Within r2SCAN+rVV10, RbKSe (Pnma) is found to have an average volume per atom of 35.1 Å³/atom.
Ba1 H1 N1 (Pnma) was studied in G0W0 with spin-orbit coupling, where its theoretical electronic band gap equals 2.93 eV.
Mg4 Na1 O12 V3 (I-42d) was studied in r2SCAN, where its total magnetic moment per atom equals 0.00 μB/atom.
Lu1 Na5 O16 W4 (C2/m) was studied in LDA, where its average volume per atom equals 13.7 Å³/atom. As measured, Lu1 Na5 O16 W4 (I41/a) has a volume of 14.07 Å³/atom (300 K, diffraction).
Within r2SCAN, of the electrons alone, at long wavelengths, Ba3B2C4N4 (C2/m) is found to have a linear birefringence of 0.646 and a refr. index of 2.285.
Within r2SCAN, Li1 Mg2 Pd2 Sb2 (P-4m2) is found to have a ρ(300 K) for 8 nm × 8 nm wire from r2SCAN of 39.6 micro-ohm cm.
As2 Ge2 Mg1 S2 (P-3m1) was studied in r2SCAN+rVV10, where its energy above the lowest-energy combination of other phases equals 16 meV per atom.
Within r2SCAN, S2 Sn1 Sr1 (R-3m) is found to have a D_calc of 4.24 g/cc, an energy above the lowest-energy combination of other phases of 102 meV per atom and a cohesive energy of 4.12 eV atom⁻¹.
Within r2SCAN+rVV10, Li2PbBi (I4/mmm) (no spin) is found to have an average volume per atom of 23.1 Å³/atom.
Na1 Pb2 S4 Sb1 (Fmm2) was studied in r2SCAN+rVV10, where its D_calc equals 5.65 g/cc, its energy above the lowest-energy combination of other phases equals 14 meV per atom and its cohesive energy equals 3.53 eV atom⁻¹.
Within r2SCAN+U, Co1 F6 Li1 Rb2 (P-3m1) is found to have a total magnetic moment per atom of 0.00 μB/atom.
Au1 Ca2 Li1 P2 (Pnma) was studied in r2SCAN, where its D_calc equals 4.77 g/cc, its energy above the lowest-energy combination of other phases equals 33 meV per atom and its cohesive energy equals 3.73 eV atom⁻¹.
Cl1 I1 Sn1 (Pnma) was studied in r2SCAN+rVV10, where its D_calc equals 4.93 g/cc, its energy above the lowest-energy combination of other phases equals -18 meV per atom and its cohesive energy equals 2.97 eV atom⁻¹.
Within r2SCAN, C2 Na1 Si1 (P-3m1) is found to have an average volume per atom of 17.8 Å³/atom.
Within r2SCAN, Ba3 S2 Se1 (P-3m1) is found to have an E_form of -2.41 eV atom⁻¹.
SrBeSi2 (Cmcm) was studied in vdW-DF-cx, where its D_calc equals 3.49 g/cc and its DOS at EF equals 0.21 per eV per atom.